Computed values

Calculations on a two-dimensional structure of Br2I2InLi in P2/m (2 layers) with GLLB-SC yield a calculated smallest direct gap of 2.895 eV.
With DFT-PBEsol, we obtain for the (010) facet of Ba2LaO6Sb in C2/m (9.1 Å film) a calculated smallest direct gap of 2.063 eV.
With HSE03, we obtain for the (100) surface of Ag4TiS4 in I-42m (11.8 Å film) a calculated smallest direct gap of 1.580 eV.
In experiments on bulk CdO (Fm-3m), the smallest direct gap is 2.2 eV. With DFT-HSE06, we obtain for the (10-10) facet of wurtzite cadmium oxide in P6_3mc (15.5 Å film) a calculated smallest direct gap of 1.166 eV.
Experimentally, bulk RbBr (rocksalt, Fm-3m) has a band gap of 7.4 eV. Calculations on the (110) surface of RbBr in Pm-3m (22.4 Å film) with RPBE yield a calculated smallest direct gap of 3.930 eV.
With PBE0@PBE, we obtain for AlAsIn2P2 in Cm a calculated smallest direct gap of 2.312 eV.
Experimentally, bulk HfSe2 (1T, P-3m1) has a smallest direct gap of 2.02 eV (reflectivity). Calculations on a two-dimensional structure of 1T-hafnium diselenide in P-3m1 (1 layer) with PBE+D3(BJ) yield a calculated smallest direct gap of 1.456 eV.
In experiments on bulk InN (zincblende, F-43m), the band gap is 0.61 eV (direct). Calculations on the (110) facet of zinc-blende indium nitride (3.6 Å film) with DFT-PBE yield a calculated smallest direct gap of 1.186 eV.
Calculations on the (100) surface of InGaAl2N4 in I-4 (4.5 Å film) with PBE0@PBE yield a calculated smallest direct gap of 2.539 eV.
Experiment gives bulk CdS (P63mc) a band gap of 2.42 eV (bulk). With DFT-r2SCAN, we obtain for the (11-20) facet of wurtzite cadmium sulfide in P6_3mc (8.2 Å film) a calculated smallest direct gap of 2.343 eV.
With HSE03, we obtain for the (11-20) facet of AlGaNP in P3m1 (3.5 Å film) a calculated smallest direct gap of 3.266 eV.
With HSE06@PBE, we obtain for LiAlO2 (lithium aluminate) in P4_12_12 a calculated smallest direct gap of 6.428 eV.